Computed values

Q: What does GGA-PBE give for CsLu7S11 (Cmce)?
A: The volume is 25.8 Å³ per atom.
As measured, it has a volume of 25.13 Å³/atom (293 K, diffraction).